* TaWAs₃ (C2/m), (001)-oriented surface, 8.0 Å film: PBEsol surface energy 1.38 J/m²
* VH₄O₂Cl₂ (C2/m): LDA+U (remark: not the ground state) largest spin moment on one atom 2.593 μB
* NbYN₂ (Pnma), neutral niobium vacancy defect, 32-atom cell: r2SCAN mean outward shift of the defect site's first shell of neighbours 0.133 Å, largest shift of a host atom 0.231 Å
* TlMo2O2Cl7 (P-1), Sc substituting for Mo (5-fold site), 1 in 8: PBEsol theoretical gap between filled and empty levels 0.000 eV
* Sr₂BaO₃ (Immm), (100)-oriented surface, 9.2 Å film: HSE06 ionization energy 3.59 eV
* Ni₇Mo (Fm3̄m), neutral antisite molybdenum on the nickel sublattice (next to 12 Ni), 32-atom cell: r²SCAN+rVV10 density of states within about 0.4 eV of the Fermi level 1.058 states/eV per atom, spin polarisation near the Fermi level -11.66 %, largest spin moment on one atom 0.757 μB
* LiCu2Si (Fm-3m), (110) surface, 4.0 Å film: PBEsol work function 3.57 eV
* SnCdAsSb (I2₁2₁2₁), phosphorus-for-antimony substitution, 12.5% P: r2SCAN lattice constant a 6.300 Å, lattice constant b 6.353 Å, lattice constant c 12.38 Å, mean distance from the doped site to its 4 nearest neighbours 2.581 Å, change in volume per atom -1.948 %
* Sc3ZrPd2 (P4/mmm), (110) surface, 9.3 Å film: r2SCAN mean distance to the nearest neighbour 2.794 Å, distance between the film's outermost nuclei 7.073 Å, shortest distance between two atoms 2.693 Å
* Zn₂Ag₅Mg₅ (C2/m), tin-for-zinc substitution, 1 in 6: PBEsol density of states within about 0.4 eV of the Fermi level 0.294 states/eV per atom
* Ba₃SiO (Pnma): HSE06 theoretical widest gap near the Fermi level 0.701 eV, theoretical gap between filled and empty levels 0.701 eV; vs experiment: band gap = 0.62 eV (orthorhombic inverse perovskite, ceramic, 300 K, diffuse reflectance)
* Ga₂IrV₄Zr (I4/mmm): r2SCAN formation energy -0.19 eV per atom
* La2PtPd, (11-20) film, about 8 Å thick ({110} on the underlying cubic axes): HSE06 theoretical band gap 0.00 eV
* Al₇Cu₂Ca₃ (C2/m), (100)-oriented surface, 4.5 Å film: SG4 (remark: doubtful: it includes the strain energy of another functional's geometry) surface energy 1.17 J/m²
* InGaZnO4 (R3m), Mg substituting for In, 1 in 4: AK13 net spin moment of the cell 0.999 μB, largest spin moment on one atom 0.095 μB
* In₆Y₂La (P6/mmm), neutral yttrium vacancy defect, 27-atom cell: PBEsol density of states within about 0.4 eV of the Fermi level 0.580 states/eV per atom
* GaAgP₂Se₆ (C2): mTASK onset of strong absorption (10 per μm) 3.065 eV, reflectance at 589 nm 24.18 %, refractive index at 589 nm 2.922, extinction coefficient at 589 nm 0.177, refractive index at 193 nm 2.487, extinction coefficient at 193 nm 1.352
* YMg₂Sr (P4/mmm): optB88-vdW density of states within about 0.2 eV of the Fermi level 1.061 states/eV per atom, mean Fermi velocity 2.674 10⁵ m/s
* MoTiSe₄ (C2/m), isolated sheet, 1 layer: rVV10 work function 5.71 eV
* AlNb₄SiC₂ (P6̄m2), germanium-for-silicon substitution, 1 in 4: r2SCAN lattice constant a 3.163 Å, lattice constant c 13.19 Å, mean distance from the doped site to its 6 nearest neighbours 2.688 Å, change in volume per atom 0.380 %
* ScZrTiAl (P4/nmm), (100) surface, 10.4 Å film: PBEsol density of states within about 0.2 eV of the Fermi level 1.266 states/eV per atom
* SnZnMg (Cmc2₁), cadmium-for-zinc substitution, 1 in 8: LDA (remark: doubtful: it includes the strain energy of another functional's geometry) substitution energy 0.15 eV
* In2BSb3 (I-4m2), Se substituting for Sb (next to 2 B), 1 in 15: r2SCAN (remark: doubtful: a label or description may not fit the structure that was computed) mean distance from the doped site to its 2 nearest neighbours 2.388 Å
* Si8Ge3Sn5 (P1), Pb substituting for Sn (next to 1 Ge and 3 Si), 1 in 10: PET-OMat-S (machine-learned potential) substitution energy 0.62 eV